Simulation summary

Sc3InN4 (space group Cmmm), +2.4% biaxial strain in the (001) plane by DFT-PBEsol → unit-cell edge length a 6.499 Å, b lattice parameter 9.284 Å, c 3.164 Å, theoretical density 5.318 g/cm^3, mean nearest-neighbor separation 2.255 Å, shortest N–X distance (X in the first shell) 2.230 Å
ordered Sb2S1.5Se1.5 (space group P2_1/m) by rSCAN → CBM effective mass 0.35 m₀
cassiterite (tin(IV) oxide), (110) biaxial strain, ε∥ = +1.5%, ε⊥ = 0 by DFT-PBEsol → orientationally averaged effective hole mass (harmonic average) 1.429 m₀, E(ε) − E(0) 8.221 meV atom⁻¹, average in-plane stress (tensile positive) 7.372 GPa
NbSe2, sheet by DFT (r2SCAN) → E_vac − EF 5.03 eV
TaNbN (space group Cm) by PET-OMAD-S (machine-learned potential) → bulk modulus K 248 GPa
LiLaVAs2 (space group Pmmm), (100) in-plane biaxial strain of +1.2% by DFT-PBEsol → density of states N(E) averaged over approximately EF ± 0.2 eV 0.641 states/eV per atom, spin polarization around the Fermi energy 24.46 %, maximum site-projected spin moment 1.785 μB, average in-plane stress (tensile positive) 1.355 GPa
TaWSe4 (space group P-3m1), [1-100] axis strained uniaxially by +1.6% by PBE+D3(BJ) → unit-cell edge length a 3.390 Å, c 25.38 Å, theoretical density 9.039 g/cm^3, mean nearest-neighbor separation 2.565 Å, shortest W–X distance (X in the first shell) 2.549 Å, distance from W to its farthest first-shell neighbor 2.563 Å [experiment: unstrained W0.50Ta0.50Se2 (alloy, CdCl2 type, R-3m): density 8.999 g/cm³ (powder, X-ray density)]
Ag3Cu2NiSn2 (space group Amm2), (010) biaxial strain, ε∥ = -2.25%, ε⊥ = 0 by optB88-vdW → density of states N(E) averaged over approximately EF ± 0.2 eV 0.412 states/eV per atom, E(ε) − E(0) 12.46 meV atom⁻¹, average in-plane stress (tensile positive) -5.543 GPa
NbWTi2O8 (space group P2/m), (010) in-plane biaxial strain of +2% by DFT-PBEsol → distance from O to its farthest first-shell neighbor 2.047 Å, (010) out-of-plane strain -1.499 %
SnSSe, sheet, in-plane εxx = εyy = +3% by RPBE+D3+SOC (remark: doubtful) → E_vac − E_CBM 5.31 eV
ordered Mg0.25Cd0.25Zn0.5O (space group Pm) by HSE06@PBE → calculated minimum direct energy gap 2.427 eV
ordered MgSn0.5Si0.25Ge0.25N2 (space group P1) by RPBE → calculated minimum direct energy gap 1.934 eV
ordered In0.5Ga0.5S0.25Se0.75, sheet, in-plane εxx = εyy = +0.75% by RPBE (remark: doubtful) → ionization energy 5.60 eV
Ir3HgN (space group Pm-3m) by MS2 → density of states N(E) averaged over approximately EF ± 0.2 eV 0.857 states/eV per atom
akimotoite (magnesium metasilicate) (space group R-3), (0001) in-plane biaxial strain of +1.5% by rigid-ion Morse (force field) → E(ε) − E(0) 5.873 meV atom⁻¹, average in-plane stress (tensile positive) 6.516 GPa
Ta4Nb3C7 (space group R3m), (0001) biaxial strain, ε∥ = +2%, ε⊥ = 0 by DFT-PBEsol → density of states N(E) averaged over approximately EF ± 0.4 eV 0.343 states/eV per atom, E(ε) − E(0) 20.47 meV atom⁻¹, average in-plane stress (tensile positive) 14.40 GPa
indium monophosphide, [110] axis strained uniaxially by -1% by PET-OMat-S (machine-learned potential) (remark: without LO-TO splitting) → ω_max(Γ) 287 cm^-1 [experiment: unstrained InP (zincblende, F-43m): highest zone-centre phonon 308.2 cm⁻¹ (4.2 K, quoted from earlier work)]
MoBC (space group P-6m2) by DFT (r2SCAN) (remark: doubtful: it relaxed to a cell whose proportions differ from the given one's by over 8%) → average volume per atom 9.0 Å³ per atom
Sr2TiRuO6 (space group I4/m) by MACE-MPA-0 (machine-learned potential) → C11 236.1 GPa, C12 107.1 GPa, C13 117.5 GPa, C33 257.6 GPa, C44 -97.97 GPa
Cd7S6Se (space group R3m) by Stillinger-Weber (force field) → average volume per atom 25.2 Å³ per atom
BaTi2HfO6 (space group R32) by hybrid DFT (HSE06) → net magnetic moment μ 0.20 μ_B/atom
Zn7S4Se3 (space group R3m) by DFT-PBEsol → calculated bandgap 1.40 eV
Li2AgNiO3 (space group Pm) by PBE+U → maximum site-projected spin moment 1.720 μB
VTaGe4 (space group Pmc2_1), [001] axis strained uniaxially by +1% by DFT (r2SCAN) → distance from Ta to its farthest first-shell neighbor 2.936 Å, mean lateral strain ε_lat -0.281 %